First-principles data

We ran a Pourbaix diagram (r2SCAN, with tabulated energies of ions and oxides) on FeNiP (space group P21/m) (pH: 0) and found that its driving force to decompose in water at pH 0 and 0 V is 1.06 eV per atom, its share of its atoms other than O and H that dissolve or leave as gas at pH 0 and 0 V is 100 % and its volume of the solids with oxygen that it turns into at pH 0 and 0 V, over its own is 0.0.